Computed values

Calculations on B19′ NiTi (biaxially strained by -3% in the (010) plane) with PBE yield a cell parameter a of 2.839 Å, a cell parameter along the b axis of 4.154 Å, a unit cell dimension c of 4.775 Å, a density ρ of 6.575 g/cc, a mean nearest-neighbour distance of 2.471 Å and a shortest bond length from Ni to its first coordination sphere of 2.471 Å. In experiments on NiTi (B19' monoclinic martensite, P21/m), a = 2.88, b = 4.115, c = 4.654 Å (100 K, synchrotron powder XRD, on the paper's own axes). In experiments on unstrained NiTi (martensite, P21/m), the density is 6.45 g/cm³ (typical value for wire).